Within DFT (r2SCAN), Li₅BCH₂ in P6̄m2 is found to have an energy of formation of -0.33 eV/atom. Cs₂Pt₂Bi₂I in I4/mmm was studied in r2SCAN+rVV10, where its energy of formation equals -0.70 eV/atom. TlMnTe₂ in I4̄m2 was studied in DFT (r2SCAN), where its net moment equals 1.00 μB/atom. ScZrS2 in P63/mmc was studied in linear response in r2SCAN, where its electron-phonon coupling λ equals 0.32. Within DFT (r2SCAN), Cs₂BeTiO₄ in Imm2 is found to have a density of 3.98 g/cm³, an energy above competing phases of 121 meV/atom and a cohesive energy of 5.24 eV/atom. Within DFT (r2SCAN), Ba₂Ni in Pa3̄ is found to have an energy of formation of 0.14 eV/atom. RbBrF₂ in C2/m was studied in r2SCAN+rVV10, where its volume equals 21.6 Å³/atom. Within r2SCAN+rVV10, from the optical spectrum, LuHCl in P4/nmm is found to have a plasma energy of the free electrons of 3.24 eV. KGeAs in R3m was studied in evGW0, where its theoretical band gap equals 0.96 eV. Within an independent-particle absorption spectrum (r2SCAN, shifted to HSE06's gap), Ba₃Ge₂O₄Te₃ in R3m is found to have a birefringence at 589 nm of 0.365, a refractive index at 589 nm of 2.32 and a theoretical height of the onset of absorption above the band gap of 0.14 eV. MoMnB2 in Amm2 was studied in PBEsol, quasi-harmonic to first order, where its mean linear thermal expansion at 300 K by PBEsol equals 5.1 10⁻⁶/K, its mean linear thermal expansion from 300 to 1000 K by PBEsol equals 6.4 10⁻⁶/K, its mean Grüneisen parameter at 300 K by PBEsol equals 1.33 and its thermal pressure coefficient at 300 K by PBEsol equals 4.33 MPa/K. KGaAs in P6̄m2 was studied in DFT (r2SCAN), where its density equals 3.58 g/cm³, its energy above competing phases equals 233 meV/atom, its cohesive energy equals 2.51 eV/atom and its states at Fermi level equals 0.76 per eV per atom. Ba₅Ga in P4/mmm was studied in DFT-LDA, where its volume equals 44.9 Å³/atom. NaY₂Po₃ in P3̄m1 was studied in r2SCAN+rVV10, where its volume equals 32.5 Å³/atom. Within DFT (r2SCAN), SrCaSn2O6 in Imm2 is found to have a mean electron mass of 0.37 m_e. KLi₂Br₃ in Cmc2₁ was studied in DFT (r2SCAN), where its static permittivity equals 4.8. Within r2SCAN+rVV10, LiLaBiSb in P4/nmm is found to have an energy of formation of -1.01 eV/atom. In the lab, Zr(SO4)2 (α, Pnma) shows a density of 3.71 g/cm³ (single crystal, direct density measurement). Zr(SO4)2 in P-3m1 was studied in DFT (r2SCAN), where its density equals 3.19 g/cm³ and its cohesive energy equals 5.16 eV/atom. Within DD-r2SCANH with spin-orbit coupling, RuAs₂O₆ in P3̄1m is found to have an excess of the least direct gap over the band gap by DD-r2SCANH of 0.00 eV. Within DFT (r2SCAN), Li2HgAl in F-43m is found to have a volume of 16.3 Å³/atom. In the lab, ZnMoTeO6 (P21212) shows a volume of 13.16 Å³/atom (293 K, diffraction). Within DFT (r2SCAN), ZnMoTeO₆ in P2₁2₁2 is found to have a volume of 13.2 Å³/atom. Within r2SCAN+rVV10, for one domain at 0 K, BeInPO₄ in Pna2₁ is found to have a size of the longitudinal piezoelectric coefficient d along c of 7.4 pC/N. Li2GeI4 in P-3m1 was studied in DFT (r2SCAN), where its density equals 4.00 g/cm³, its energy above competing phases equals 29 meV/atom and its cohesive energy equals 2.62 eV/atom. Pb2GaNbO6 in Cm was studied in DFT (r2SCAN), where its density-of-states mass of the electrons equals 4.53 mₑ, its electron mass in the lightest direction equals 0.86 mₑ, its electron mass in the heaviest direction equals 21.19 mₑ, its electrons' distance to the next band at their edge equals 0.41 eV, its density-of-states mass of the holes equals 1.16 mₑ and its hole mass in the lightest direction equals 0.49 mₑ. Within r2SCAN, averaged at 300 K, Ag2BrCl in Amm2 is found to have a mean hole mass of 0.97 mₑ. Within HSE06, on the structure from r2SCAN, of the electrons alone, at long wavelengths, TlC₂O₂ in C2/m is found to have a birefringence in HSE06 of 0.338 and a refractive index in HSE06 of 1.754. KTlF₂ in R3̄m was studied in hybrid DFT (HSE06), where its theoretical band gap equals 4.53 eV. Within r2SCAN, for the best-conducting or the mean polarisation, Li₂BiSb in P4/mmm is found to have an energy of the lowest plasmon for the best-conducting or the mean polarisation of 3.93 eV. Within DFT (r2SCAN), SrCaPd₄ in F4̄3m is found to have a volume of 19.5 Å³/atom. Within r2SCAN+rVV10, Mg₃SnBr₆Cl₂ in P3̄m1 is found to have a net moment of 0.00 μB/atom. AgMgF₅ in P2₁/m was studied in DFT (r2SCAN), where its net moment equals 0.00 μB/atom. Experiment gives TlInS2 (layered, C2/c) a smallest direct gap of 2.58 eV (10 K, absorption and reflection spectroscopy). Within G0W0 from r2SCAN, TlInS2-III in P63/mmc (start: r²SCAN) is found to have a least direct gap by G0W0 from r2SCAN of 2.21 eV and an excess of the least direct gap over the band gap by G0W0 from r2SCAN of 1.10 eV.